Calculated properties

GGA-PBE gives wurtzite InP (ε_[0001] = +3%, uniaxial) (remark: without LO-TO splitting) an ω_max(Γ) of 300 cm⁻¹. When unstrained InP (zinc blende, F-43m) is measured, the highest zone-centre phonon is 302 cm⁻¹ (confocal micro-Raman).